First-principles data

Task: estimate the PET-OMAD-S (machine-learned potential) result for Ga2AlN2Sb [Cm].
Answer: volume per atom 15.3 Å³/atom

Q: What does PET-OMat-S+D3(BJ) (machine-learned potential) give for Cs2MoOF5 [I4mm]?
A: The lowest optical phonon frequency at Γ (imaginary shown as negative) is 48.83 cm-1.

Task: estimate the PBEsol result for HfZrAsP [R3m].
Answer: incompressibility 141 GPa

Task: estimate the HSE06 result for ordered MgS0.25Se0.75 [Pm-3m, #221] ([001] axis strained uniaxially by -1%).
Answer: computed electronic band gap 2.79 eV

Q: What does r2SCAN-L give for InBi [P4/nmm, #129] ((001) in-plane biaxial strain of +2.4%)?
A: The mean biaxial stress (tension positive) is 1.085 GPa.

Task: estimate the PBEsol result for LaPt4Pd [F-43m, #216].
Answer: incompressibility 190 GPa

Q: What does r²SCAN give for hexagonal PdTe ([0001] axis strained uniaxially by -2.25%)?
A: The unit-cell parameter a is 4.214 Å, the length of lattice vector c is 5.607 Å, the volumetric mass density is 9.012 g/cm^3, the mean nearest-neighbour distance is 2.806 Å, the distance from palladium to the closest atom in its first coordination shell is 2.803 Å and the first-shell Pd bond distance (max.) is 2.808 Å.
As measured, unstrained PdTe (NiAs type, P63/mmc) has a = 4.152, c = 5.67 Å. As measured, unstrained PdTe (kotulskite, nickeline type, P63/mmc) has a density of 9.18 g/cm³.

Task: estimate the PBEsol result for Ti3Sn [Pm-3m] (+1% uniaxial strain along [111], other dimensions held).
Answer: lowest optical phonon frequency at Γ (imaginary shown as negative) 160.9 cm-1

Task: estimate the optPBE-vdW result for SiO2 [P21/c] (-1.6% biaxial strain in the (001) plane).
Answer: E_strain 1.404 meV/atom and mean biaxial stress (tension positive) -0.611 GPa

Task: estimate the HSE06 result for TmBi2O4I [P4/mmm].
Answer: volume per atom 18.2 Å³/atom
As measured, it has a volume of 18.01 Å³/atom (diffraction).

Q: What does MACE-MPA-0 (machine-learned potential) give for CdPtSn2O6 [Cmmm, #65] ([001] axis strained uniaxially by +1.5%) (remark: without LO-TO splitting)?
A: The highest optical phonon frequency at Γ is 626 cm-1.

Task: estimate the PET-OMat-S (machine-learned potential) result for Ta3W2Ti [P4/mmm].
Answer: ΔE_f -0.03 eV/atom

Task: estimate the r2SCAN+rVV10 result for ZrCrAu8 [P4/m, #83] (lattice fixed to that of ZrTiAu8).
Answer: electronic density of states near the Fermi level (within about 0.2 eV) 0.378 states/eV per atom and maximum local spin moment 3.820 μ_B

Task: estimate the r²SCAN result for Cs3TaO2S2 [Imm2, #44] (at 0.5 GPa) (remark: without LO-TO splitting).
Answer: highest optical phonon frequency at Γ 854 cm-1

Task: estimate the EAM (force field) result for Au5Cu3 [P4/mmm].
Answer: lowest optical phonon frequency at Γ (imaginary shown as negative) 39.94 cm-1

Q: What does PBEsol give for GdVO4 [P4/nbm, #125] ([110] axis strained uniaxially by -2%) (remark: without LO-TO splitting)?
A: The highest optical phonon frequency at Γ is 801 cm-1.
In the lab, unstrained GdVO4 (I41/a) shows a highest zone-centre phonon of 830 cm⁻¹ (Raman).

Q: What does LAK give for Co2FeSi [Fm-3m] (-3.6% uniaxial strain along [001], other dimensions held)?
A: The electronic density of states near the Fermi level (within about 0.2 eV) is 0.149 states/eV per atom, the spin polarization P close to the Fermi level is 81.48 % and the maximum local spin moment is 3.102 μ_B.
When unstrained Co2FeSi (L2_1 full Heusler, Fm-3m) is measured, the ordered moment is 2.6 μB (for Fe, 300 K, XMCD at L2).

Task: estimate the HISS result for Sc3Ru2Tl [P4/mmm, #123].
Answer: computed electronic band gap 0.00 eV

Task: estimate the PBEsol result for CsGeSbCl6 [P312, #149] (remark: without LO-TO splitting).
Answer: highest optical phonon frequency at Γ 243 cm-1

Task: estimate the LDA (VWN) result for Rh3Ga [Pm-3m, #221].
Answer: electronic density of states near the Fermi level (within about 0.2 eV) 1.105 states/eV per atom and mean carrier speed at the Fermi energy 2.898 10⁵ m/s

Task: estimate the PET-OMAD-S (machine-learned potential) result for LuTi2Ga4 [I4/mmm, #139] ([001] axis strained uniaxially by +3.6%).
Answer: E_strain 6.250 meV/atom and axial stress under uniaxial loading (tensile positive) 3.424 GPa

Task: estimate the LDA result for AlGa2NAs2 [Imm2] (+2.25% uniaxial strain along [100]).
Answer: volume per atom 17.9 Å³/atom

Q: What does LDA give for Mg4TeO7 [R3, #146] (remark: doubtful: the cell and its end members may not have kept one structure)?
A: The enthalpy of mixing ΔH_mix from the Pa-3 end members MgO2 and MgTe2 is 251.1 meV/atom.

Q: What does PBEsol give for ordered Hf0.5Zr1.5N [Amm2, #38]?
A: The electronic density of states near the Fermi level (within about 0.2 eV) is 0.487 states/eV per atom.